Within DFT-r2SCAN, the (111) face of vanadium carbide V₅C₂ (C2/m, no. 12) is found to have a vacuum work function of 3.49 eV.
Lu2TeS2 (Immm) was studied in r²SCAN+rVV10, where its largest principal value of the r2SCAN BTE lattice thermal conductivity tensor at 300 K equals 5.40 W/m·K.
Within DFT-r2SCAN, Ba4SrO5 (I4/m) is found to have a ρ of 5.82 g cm⁻³, an E_hull (compound itself excluded from the hull) of 15 meV atom⁻¹ and a cohesive energy per atom of 5.20 eV per atom.
The (113) face of intermetallic TaNbCu₂Al₂ (Amm2, no. 38) was studied in DFT-r2SCAN, where its surface energy σ equals 2.42 J/m2.
scheelite-type YAsO₄ was studied in first-order quasi-harmonic phonons in HSE06 (with r²SCAN's k-mesh correction), where its mean atomic volume at 300 K from the HSE06 hybrid functional with lattice vibrations included equals 11.75 Å³ per atom and its degree of cancellation of the positive part of the thermal expansion by negative-γ phonon modes at 300 K with the HSE06 hybrid functional equals 0.00 %. As measured, YAsO4 (I41/amd) has a volume of 12.40 Å³/atom (diffraction).
Within DFT-r2SCAN, CsGdZnO3 (Cmcm) is found to have a bulk modulus B of 54 GPa.
The (011) face of intermetallic Hg₈Pb₃ (P-1, no. 2) was studied in DFT-r2SCAN, where its vacuum work function equals 4.12 eV.
monoclinic Rb₂MoO₄ was studied in r²SCAN+rVV10, where its calculated energy band gap equals 4.91 eV.
NaPtGe₂As (I4mm, no. 107) (spin-orbit: if heavy) was studied in the Boltzmann equation for a metal (on r²SCAN's electron-phonon coupling, with PBEsol's spin-orbit correction), where its intrinsic (phonon-limited) resistivity ρ_e-ph at T = 300 K (r²SCAN plus SOC correction, if any) equals 56.53 uOhm cm, its phonon-limited resistivity at 300 K along the most conductive direction (r2SCAN, with any spin-orbit correction) equals 55.63 uOhm cm, its resistivity anisotropy ρ_max/ρ_min (r2SCAN, with any spin-orbit correction) equals 1.05, its electron MFP at 300 K (r²SCAN, incl. SOC correction if any) equals 4.4 nm, its r2SCAN Drude scattering time τ of electrons at 300 K, including any SOC correction equals 6.1 fs and its line resistivity at 8 nm linewidth and 300 K (square cross-section, r2SCAN with any spin-orbit coupling correction) equals 80.5 uOhm cm.
Within AMSET without the carriers' screening of phonons (r²SCAN's bands fitted to HSE06's, with spin-orbit coupling), AcAs (Fm-3m) is found to have an AMSET hole drift mobility at T = 600 K of 39 cm²/(V s), an AMSET power factor S²σ at optimal hole doping at 600 K of 26.5 μW/(cm K²), a thermoelectric power from AMSET for 10¹⁹ holes/cm³ at 600 K of 278 uV/K, a p-type zT_max at 600 K for an assumed κ_lat of 0.66, a hole drift mobility along the second-best axis at T = 600 K from AMSET of 39 cm²/(V s) and a hole POP scattering rate at 600 K (undoped crystal) of 133.5 per ps.
Within DFT-r2SCAN, the strontium gallium germanide Sr₃Ga₄Ge₄ (C2/m, no. 12) is found to have a formation enthalpy of -0.49 eV per atom.
the cadmium tin oxide Cd₂Sn₃O₈ (C2/m, no. 12) was studied in DFT-r2SCAN, where its net magnetization equals 0.00 μ_B/atom.
Within r²SCAN+rVV10, the yttrium indium telluride YInTe₃ (R3m, no. 160) is found to have a formation enthalpy of -0.97 eV per atom.
the silver magnesium gallium telluride AgMgGaTe₃ (Cc, no. 9) was studied in DFT-HSE06, where its calculated energy band gap equals 1.56 eV.
SrSnO2 (Pmmn) was studied in r²SCAN+rVV10, where its net magnetization equals 0.00 μ_B/atom.
Within r²SCAN, intrinsic part, bands filled at 300 K, the strontium niobium oxide Sr₄Nb₅O₁₅ (C2/m, no. 12) is found to have a r²SCAN intrinsic SHC for a spin current polarized along its flow direction of 35 ħ/e S/cm and an intrinsic spin Hall conductivity calculated with r²SCAN of -57 ħ/e S/cm.
the aluminum vanadium oxide AlVO₄ (P3₁21, no. 152) was studied in DFT-r2SCAN, where its G-modulus equals 17 GPa and its Young's modulus equals 36 GPa.
Within DFT-r2SCAN, the lanthanum palladium germanide La₃Pd₄Ge₄ (Immm, no. 71) is found to have a G-modulus of 32 GPa and a Young's modulus of 86 GPa.
Within DFT-r2SCAN, the (210) surface of V3Sn (Pm-3n) is found to have a vacuum work function of 4.26 eV.
The (001) face of intermetallic La₂Rh₃Bi₂ (Pmmn, no. 59) was studied in r²SCAN+rVV10, where its vacuum work function equals 3.77 eV.
Within DFT-r2SCAN, Rh3Sb (Pm-3m) is found to have a ρ of 11.81 g cm⁻³, an E_hull (compound itself excluded from the hull) of 9 meV atom⁻¹, a cohesive energy per atom of 4.99 eV per atom and a DOS at E_F of 0.38 per eV per atom.
Within DFT-r2SCAN, pyrochlore Gd₂Hf₂O₇ is found to have a bulk modulus B of 182 GPa.
Ga₂GeS (I-42d, no. 122) was studied in AMSET without the carriers' screening of phonons (r²SCAN's bands fitted to HSE06's, with spin-orbit coupling), where its thermoelectric power from AMSET for 10¹⁹ electrons/cm³ at 600 K equals -147 uV/K, its inverse electron lifetime due to polar phonons in the impurity-free crystal at 600 K equals 23.3 per ps and its fraction of electron scattering due to polar phonons in the pure crystal at 600 K equals 90 %.
Sb2AsS2 (C2/m) was studied in a fit to the RPA's screening (on r²SCAN's bands), where its inverse screening length μ equals 1.27 Å⁻¹.